{"compound": "Na4Sc3InSi8O24", "space_group": "P2", "method": "Boltzmann equation in r²SCAN", "ratio of coherence conductivity κc to total lattice thermal conductivity κL at 300 K (BTE with the r2SCAN functional) [%]": 19.36, "max/min LTC anisotropy at 300 K (DFT-r2SCAN + BTE)": 1.94, "lattice thermal conductivity along the least conductive direction at 300 K (r2SCAN) [W m-1 K-1]": 2.97, "r2SCAN BTE mode-averaged phonon linewidth normalized by frequency at 300 K [%]": 2.08, "r2SCAN BTE lattice thermal conductivity at 300 K, averaged over x, y and z [W m-1 K-1]": 3.99}
{"compound": "Sc2TeS2", "space_group": "Immm", "method": "Boltzmann equation in r²SCAN+rVV10", "ratio of coherence conductivity κc to total lattice thermal conductivity κL at 300 K (BTE with the r2SCAN functional) [%]": 2.33, "max/min LTC anisotropy at 300 K (DFT-r2SCAN + BTE)": 1.55, "smallest principal value of the lattice thermal conductivity tensor at 300 K from the Boltzmann transport equation with r²SCAN [W m-1 K-1]": 5.33, "r2SCAN BTE mode-averaged phonon linewidth normalized by frequency at 300 K [%]": 2.98, "r2SCAN BTE lattice thermal conductivity at 300 K, averaged over x, y and z [W m-1 K-1]": 6.83}
{"compound": "rock-salt BaTe", "space_group": "Fm-3m", "method": "Boltzmann equation in r²SCAN", "ratio of coherence conductivity κc to total lattice thermal conductivity κL at 300 K (BTE with the r2SCAN functional) [%]": 0.54, "max/min LTC anisotropy at 300 K (DFT-r2SCAN + BTE)": 1.00, "smallest principal value of the lattice thermal conductivity tensor at 300 K from the Boltzmann transport equation with r²SCAN [W m-1 K-1]": 8.32, "r2SCAN BTE mode-averaged phonon linewidth normalized by frequency at 300 K [%]": 0.96, "r2SCAN BTE lattice thermal conductivity at 300 K, averaged over x, y and z [W m-1 K-1]": 8.32, "average lattice thermal conductivity at 300 K for a grain size of 50 nm (r2SCAN) [W m-1 K-1]": 4.5}
{"compound": "AgAsO2", "space_group": "C2", "method": "Boltzmann equation in r²SCAN", "ratio of coherence conductivity κc to total lattice thermal conductivity κL at 300 K (BTE with the r2SCAN functional) [%]": 16.83, "max/min LTC anisotropy at 300 K (DFT-r2SCAN + BTE)": 1.15, "smallest principal value of the lattice thermal conductivity tensor at 300 K from the Boltzmann transport equation with r²SCAN [W m-1 K-1]": 1.18, "r2SCAN BTE mode-averaged phonon linewidth normalized by frequency at 300 K [%]": 7.12, "average κL (r2SCAN, 300 K) [W m-1 K-1]": 1.3}
{"compound": "CaSnO3", "space_group": "R-3", "method": "Boltzmann equation in r²SCAN", "ratio of coherence conductivity κc to total lattice thermal conductivity κL at 300 K (BTE with the r2SCAN functional) [%]": 2.30, "κ_lat anisotropy (most conductive over least conductive direction) at T = 300 K in r2SCAN with a dispersion correction": 1.45, "vdW-corrected r2SCAN phonon thermal conductivity κph in the direction of poorest heat conduction at 300 K [W m-1 K-1]": 9.53, "mean relative phonon linewidth at 300 K (dispersion-corrected r2SCAN) [%]": 1.48, "directionally averaged κL at 300 K (r2SCAN, with vdW corrections for layers and chains) [W m-1 K-1]": 12.4}
{"compound": "LaHfSbO6", "space_group": "P312", "method": "Boltzmann equation in r²SCAN", "ratio of coherence conductivity κc to total lattice thermal conductivity κL at 300 K (BTE with the r2SCAN functional) [%]": 2.91, "max/min LTC anisotropy at 300 K (DFT-r2SCAN + BTE)": 1.43, "smallest principal value of the lattice thermal conductivity tensor at 300 K from the Boltzmann transport equation with r²SCAN [W m-1 K-1]": 4.72, "r2SCAN BTE mode-averaged phonon linewidth normalized by frequency at 300 K [%]": 1.35, "r2SCAN BTE lattice thermal conductivity at 300 K, averaged over x, y and z [W m-1 K-1]": 6.06}
{"compound": "MgAl10O16", "space_group": "R3m", "method": "Boltzmann equation in r²SCAN", "ratio of coherence conductivity κc to total lattice thermal conductivity κL at 300 K (BTE with the r2SCAN functional) [%]": 6.02, "max/min LTC anisotropy at 300 K (DFT-r2SCAN + BTE)": 1.03, "smallest principal value of the lattice thermal conductivity tensor at 300 K from the Boltzmann transport equation with r²SCAN [W m-1 K-1]": 25.18, "r2SCAN BTE mode-averaged phonon linewidth normalized by frequency at 300 K [%]": 0.81, "average κL (r2SCAN, 300 K) [W m-1 K-1]": 25.75}
{"compound": "chalcopyrite MgGeAs2", "method": "Boltzmann equation in r²SCAN", "ratio of coherence conductivity κc to total lattice thermal conductivity κL at 300 K (BTE with the r2SCAN functional) [%]": 0.96, "κL,max/κL,min (r2SCAN, 300 K)": 1.12, "lattice thermal conductivity along the least conductive direction at 300 K (r2SCAN) [W m-1 K-1]": 15.27, "mean fractional phonon linewidth ⟨Γ/ω⟩ at T = 300 K from r²SCAN [%]": 0.6, "r2SCAN BTE lattice thermal conductivity at 300 K, averaged over x, y and z [W m-1 K-1]": 15.90}
{"compound": "rock-salt MgSe", "method": "Boltzmann equation in r²SCAN", "ratio of coherence conductivity κc to total lattice thermal conductivity κL at 300 K (BTE with the r2SCAN functional) [%]": 1.02, "max/min LTC anisotropy at 300 K (DFT-r2SCAN + BTE)": 1.00, "smallest principal value of the lattice thermal conductivity tensor at 300 K from the Boltzmann transport equation with r²SCAN [W m-1 K-1]": 10.69, "r2SCAN BTE mode-averaged phonon linewidth normalized by frequency at 300 K [%]": 3.20, "average κL (r2SCAN, 300 K) [W m-1 K-1]": 10.69}
{"compound": "La2ZrS5", "space_group": "Pnma", "method": "Boltzmann equation in r²SCAN", "ratio of coherence conductivity κc to total lattice thermal conductivity κL at 300 K (BTE with the r2SCAN functional) [%]": 12.97, "max/min LTC anisotropy at 300 K (DFT-r2SCAN + BTE)": 1.58, "smallest principal value of the lattice thermal conductivity tensor at 300 K from the Boltzmann transport equation with r²SCAN [W m-1 K-1]": 1.70, "r2SCAN BTE mode-averaged phonon linewidth normalized by frequency at 300 K [%]": 1.96, "average κL (r2SCAN, 300 K) [W m-1 K-1]": 2.21}
{"compound": "ScGaO3", "space_group": "P63cm", "method": "Boltzmann equation in r²SCAN", "ratio of coherence conductivity κc to total lattice thermal conductivity κL at 300 K (BTE with the r2SCAN functional) [%]": 6.24, "max/min LTC anisotropy at 300 K (DFT-r2SCAN + BTE)": 1.04, "lattice thermal conductivity along the least conductive direction at 300 K (r2SCAN) [W m-1 K-1]": 12.85, "r2SCAN BTE mode-averaged phonon linewidth normalized by frequency at 300 K [%]": 1.74, "r2SCAN BTE lattice thermal conductivity at 300 K, averaged over x, y and z [W m-1 K-1]": 13.03}
{"compound": "CdAl4As4Se", "space_group": "R3m", "method": "Boltzmann equation in r²SCAN", "ratio of coherence conductivity κc to total lattice thermal conductivity κL at 300 K (BTE with the r2SCAN functional) [%]": 0.63, "max/min LTC anisotropy at 300 K (DFT-r2SCAN + BTE)": 3.88, "smallest principal value of the lattice thermal conductivity tensor at 300 K from the Boltzmann transport equation with r²SCAN [W m-1 K-1]": 5.43, "r2SCAN BTE mode-averaged phonon linewidth normalized by frequency at 300 K [%]": 0.62, "r2SCAN BTE lattice thermal conductivity at 300 K, averaged over x, y and z [W m-1 K-1]": 15.84, "average lattice thermal conductivity at 300 K for a grain size of 20 nm (r2SCAN) [W m-1 K-1]": 3.98}
{"compound": "Cu2Al2Te3S", "space_group": "C2", "method": "Boltzmann equation in r²SCAN", "ratio of coherence conductivity κc to total lattice thermal conductivity κL at 300 K (BTE with the r2SCAN functional) [%]": 0.88, "max/min LTC anisotropy at 300 K (DFT-r2SCAN + BTE)": 1.22, "smallest principal value of the lattice thermal conductivity tensor at 300 K from the Boltzmann transport equation with r²SCAN [W m-1 K-1]": 6.27, "r2SCAN BTE mode-averaged phonon linewidth normalized by frequency at 300 K [%]": 1.94, "average κL (r2SCAN, 300 K) [W m-1 K-1]": 7}
{"compound": "MgZnTe2", "space_group": "P-4m2", "method": "Boltzmann equation in r²SCAN", "ratio of coherence conductivity κc to total lattice thermal conductivity κL at 300 K (BTE with the r2SCAN functional) [%]": 0.36, "max/min LTC anisotropy at 300 K (DFT-r2SCAN + BTE)": 1.18, "lattice thermal conductivity along the least conductive direction at 300 K (r2SCAN) [W m-1 K-1]": 10.6, "r2SCAN BTE mode-averaged phonon linewidth normalized by frequency at 300 K [%]": 0.85, "r2SCAN BTE lattice thermal conductivity at 300 K, averaged over x, y and z [W m-1 K-1]": 11.89}
{"compound": "LiCuO", "space_group": "I4/mmm", "method": "Boltzmann equation in r²SCAN", "ratio of coherence conductivity κc to total lattice thermal conductivity κL at 300 K (BTE with the r2SCAN functional) [%]": 3.90, "max/min LTC anisotropy at 300 K (DFT-r2SCAN + BTE)": 1.24, "smallest principal value of the lattice thermal conductivity tensor at 300 K from the Boltzmann transport equation with r²SCAN [W m-1 K-1]": 6.67, "r2SCAN BTE mode-averaged phonon linewidth normalized by frequency at 300 K [%]": 2.27, "average κL (r2SCAN, 300 K) [W m-1 K-1]": 7.71}
{"compound": "HfSe2", "space_group": "P-3m1", "method": "Boltzmann equation in r²SCAN+rVV10", "ratio of coherence conductivity κc to total lattice thermal conductivity κL at 300 K (BTE with the r2SCAN functional) [%]": 0.83, "max/min LTC anisotropy at 300 K (DFT-r2SCAN + BTE)": 5.17, "vdW-corrected r2SCAN phonon thermal conductivity κph in the direction of poorest heat conduction at 300 K [W m-1 K-1]": 2.22, "mean relative phonon linewidth at 300 K (dispersion-corrected r2SCAN) [%]": 2.8, "r2SCAN BTE lattice thermal conductivity at 300 K, averaged over x, y and z [W m-1 K-1]": 8.39}
{"compound": "chalcopyrite MgSiAs2", "space_group": "I-42d", "method": "Boltzmann equation in r²SCAN+rVV10", "ratio of coherence conductivity κc to total lattice thermal conductivity κL at 300 K (BTE with the r2SCAN functional) [%]": 0.67, "max/min LTC anisotropy at 300 K (DFT-r2SCAN + BTE)": 1.01, "smallest principal value of the lattice thermal conductivity tensor at 300 K from the Boltzmann transport equation with r²SCAN [W m-1 K-1]": 19.67, "r2SCAN BTE mode-averaged phonon linewidth normalized by frequency at 300 K [%]": 0.54, "mean phonon thermal conductivity κph at 300 K calculated using r2SCAN with van der Waals corrections [W m-1 K-1]": 19.7}
{"compound": "LaCrTeO6", "space_group": "P-31c", "method": "Boltzmann equation in r²SCAN", "ratio of coherence conductivity κc to total lattice thermal conductivity κL at 300 K (BTE with the r2SCAN functional) [%]": 3.70, "r2SCAN BTE mode-averaged phonon linewidth normalized by frequency at 300 K [%]": 0.95}
{"compound": "CaO", "experimental value": "thermal conductivity = 30 W/(m K) (300 K)", "method": "Boltzmann equation in r²SCAN", "ratio of coherence conductivity κc to total lattice thermal conductivity κL at 300 K (BTE with the r2SCAN functional) [%]": 0.53, "max/min LTC anisotropy at 300 K (DFT-r2SCAN + BTE)": 1.00, "smallest principal value of the lattice thermal conductivity tensor at 300 K from the Boltzmann transport equation with r²SCAN [W m-1 K-1]": 28.21, "r2SCAN BTE mode-averaged phonon linewidth normalized by frequency at 300 K [%]": 1.50, "r2SCAN BTE lattice thermal conductivity at 300 K, averaged over x, y and z [W m-1 K-1]": 28.21, "average lattice thermal conductivity at 300 K for a grain size of 20 nm (r2SCAN) [W m-1 K-1]": 10.25}
{"compound": "orthorhombic Cu2ZnSiS4", "method": "Boltzmann equation in r²SCAN", "ratio of coherence conductivity κc to total lattice thermal conductivity κL at 300 K (BTE with the r2SCAN functional) [%]": 2.00, "max/min LTC anisotropy at 300 K (DFT-r2SCAN + BTE)": 1.28, "smallest principal value of the lattice thermal conductivity tensor at 300 K from the Boltzmann transport equation with r²SCAN [W m-1 K-1]": 6.54, "r2SCAN BTE mode-averaged phonon linewidth normalized by frequency at 300 K [%]": 2.30, "r2SCAN BTE lattice thermal conductivity at 300 K, averaged over x, y and z [W m-1 K-1]": 7.55}
{"compound": "La2(CN2)NCl", "space_group": "Cmmm", "method": "Boltzmann equation in r²SCAN", "ratio of coherence conductivity κc to total lattice thermal conductivity κL at 300 K (BTE with the r2SCAN functional) [%]": 5.23, "max/min LTC anisotropy at 300 K (DFT-r2SCAN + BTE)": 2.46, "smallest principal value of the lattice thermal conductivity tensor at 300 K from the Boltzmann transport equation with r²SCAN [W m-1 K-1]": 2.43, "r2SCAN BTE mode-averaged phonon linewidth normalized by frequency at 300 K [%]": 2.13, "average κL (r2SCAN, 300 K) [W m-1 K-1]": 3.68}
{"compound": "Sc2SiTe4", "space_group": "C2/m", "method": "Boltzmann equation in r²SCAN+rVV10", "ratio of coherence conductivity κc to total lattice thermal conductivity κL at 300 K (BTE with the r2SCAN functional) [%]": 18.60, "κ_lat anisotropy (most conductive over least conductive direction) at T = 300 K in r2SCAN with a dispersion correction": 1.52, "vdW-corrected r2SCAN phonon thermal conductivity κph in the direction of poorest heat conduction at 300 K [W m-1 K-1]": 0.97, "mean relative phonon linewidth at 300 K (dispersion-corrected r2SCAN) [%]": 6.1, "r2SCAN BTE lattice thermal conductivity at 300 K, averaged over x, y and z [W m-1 K-1]": 1.17}
{"compound": "SrScIO6", "space_group": "P-31c", "method": "Boltzmann equation in r²SCAN", "ratio of coherence conductivity κc to total lattice thermal conductivity κL at 300 K (BTE with the r2SCAN functional) [%]": 3.91, "max/min LTC anisotropy at 300 K (DFT-r2SCAN + BTE)": 1.65, "smallest principal value of the lattice thermal conductivity tensor at 300 K from the Boltzmann transport equation with r²SCAN [W m-1 K-1]": 3.79, "r2SCAN BTE mode-averaged phonon linewidth normalized by frequency at 300 K [%]": 1.36, "average κL (r2SCAN, 300 K) [W m-1 K-1]": 5.43}
{"compound": "Zn4SeS3", "space_group": "P-43m", "method": "Boltzmann equation in r²SCAN", "ratio of coherence conductivity κc to total lattice thermal conductivity κL at 300 K (BTE with the r2SCAN functional) [%]": 1.05, "max/min LTC anisotropy at 300 K (DFT-r2SCAN + BTE)": 1.00, "smallest principal value of the lattice thermal conductivity tensor at 300 K from the Boltzmann transport equation with r²SCAN [W m-1 K-1]": 21.11, "r2SCAN BTE mode-averaged phonon linewidth normalized by frequency at 300 K [%]": 1.53, "average κL (r2SCAN, 300 K) [W m-1 K-1]": 21.1}
{"compound": "zircon ThGeO4", "method": "Boltzmann equation in r²SCAN", "ratio of coherence conductivity κc to total lattice thermal conductivity κL at 300 K (BTE with the r2SCAN functional) [%]": 2.54, "max/min LTC anisotropy at 300 K (DFT-r2SCAN + BTE)": 1.15, "smallest principal value of the lattice thermal conductivity tensor at 300 K from the Boltzmann transport equation with r²SCAN [W m-1 K-1]": 10.69, "r2SCAN BTE mode-averaged phonon linewidth normalized by frequency at 300 K [%]": 1.29, "average κL (r2SCAN, 300 K) [W m-1 K-1]": 11.22}
{"compound": "CdAl4Sb4S", "space_group": "R3m", "method": "Boltzmann equation in r²SCAN+rVV10", "ratio of coherence conductivity κc to total lattice thermal conductivity κL at 300 K (BTE with the r2SCAN functional) [%]": 0.49, "max/min LTC anisotropy at 300 K (DFT-r2SCAN + BTE)": 1.84, "smallest principal value of the lattice thermal conductivity tensor at 300 K from the Boltzmann transport equation with r²SCAN [W m-1 K-1]": 8.26, "r2SCAN BTE mode-averaged phonon linewidth normalized by frequency at 300 K [%]": 0.65, "r2SCAN BTE lattice thermal conductivity at 300 K, averaged over x, y and z [W m-1 K-1]": 12.87}
{"compound": "Zn2SiO4-III", "space_group": "Pnma", "method": "Boltzmann equation in r²SCAN", "ratio of coherence conductivity κc to total lattice thermal conductivity κL at 300 K (BTE with the r2SCAN functional) [%]": 1.90, "max/min LTC anisotropy at 300 K (DFT-r2SCAN + BTE)": 1.45, "smallest principal value of the lattice thermal conductivity tensor at 300 K from the Boltzmann transport equation with r²SCAN [W m-1 K-1]": 8.83, "r2SCAN BTE mode-averaged phonon linewidth normalized by frequency at 300 K [%]": 1.25, "r2SCAN BTE lattice thermal conductivity at 300 K, averaged over x, y and z [W m-1 K-1]": 11.46}
{"compound": "beta-Al2TiO5", "space_group": "Cmcm", "experimental value": "thermal conductivity = 2 W/(m K)", "method": "Boltzmann equation in r²SCAN", "ratio of coherence conductivity κc to total lattice thermal conductivity κL at 300 K (BTE with the r2SCAN functional) [%]": 6.70, "lattice thermal conductivity along the least conductive direction at 300 K (r2SCAN) [W m-1 K-1]": 11.61, "r2SCAN BTE mode-averaged phonon linewidth normalized by frequency at 300 K [%]": 2.42, "r2SCAN BTE lattice thermal conductivity at 300 K, averaged over x, y and z [W m-1 K-1]": 12.47}
{"compound": "Bi2WO6", "space_group": "Pca21", "method": "Boltzmann equation in r²SCAN", "ratio of coherence conductivity κc to total lattice thermal conductivity κL at 300 K (BTE with the r2SCAN functional) [%]": 29.95, "max/min LTC anisotropy at 300 K (DFT-r2SCAN + BTE)": 2.00, "smallest principal value of the lattice thermal conductivity tensor at 300 K from the Boltzmann transport equation with r²SCAN [W m-1 K-1]": 1.21, "r2SCAN BTE mode-averaged phonon linewidth normalized by frequency at 300 K [%]": 4.11, "average κL (r2SCAN, 300 K) [W m-1 K-1]": 1.97}
{"compound": "B4C", "space_group": "Cm", "experimental value": "B4C (rhombohedral, R-3m): thermal conductivity = 28 W/(m K) (ceramic, 293 K)", "method": "Boltzmann equation in r²SCAN", "ratio of coherence conductivity κc to total lattice thermal conductivity κL at 300 K (BTE with the r2SCAN functional) [%]": 0.21, "max/min LTC anisotropy at 300 K (DFT-r2SCAN + BTE)": 1.16, "smallest principal value of the lattice thermal conductivity tensor at 300 K from the Boltzmann transport equation with r²SCAN [W m-1 K-1]": 144.21, "r2SCAN BTE mode-averaged phonon linewidth normalized by frequency at 300 K [%]": 0.18, "average κL (r2SCAN, 300 K) [W m-1 K-1]": 155.0}
{"compound": "Al4CO4", "space_group": "Cmc21", "method": "Boltzmann equation in r²SCAN", "ratio of coherence conductivity κc to total lattice thermal conductivity κL at 300 K (BTE with the r2SCAN functional) [%]": 0.55, "max/min LTC anisotropy at 300 K (DFT-r2SCAN + BTE)": 1.61, "smallest principal value of the lattice thermal conductivity tensor at 300 K from the Boltzmann transport equation with r²SCAN [W m-1 K-1]": 37.10, "mean fractional phonon linewidth ⟨Γ/ω⟩ at T = 300 K from r²SCAN [%]": 0.4, "average κL (r2SCAN, 300 K) [W m-1 K-1]": 47.73}
{"compound": "CsMg4P3", "space_group": "P4/mmm", "method": "Boltzmann equation in r²SCAN", "ratio of coherence conductivity κc to total lattice thermal conductivity κL at 300 K (BTE with the r2SCAN functional) [%]": 3.00, "max/min LTC anisotropy at 300 K (DFT-r2SCAN + BTE)": 4.16, "smallest principal value of the lattice thermal conductivity tensor at 300 K from the Boltzmann transport equation with r²SCAN [W m-1 K-1]": 1.13, "r2SCAN BTE mode-averaged phonon linewidth normalized by frequency at 300 K [%]": 1.72, "average κL (r2SCAN, 300 K) [W m-1 K-1]": 3.5}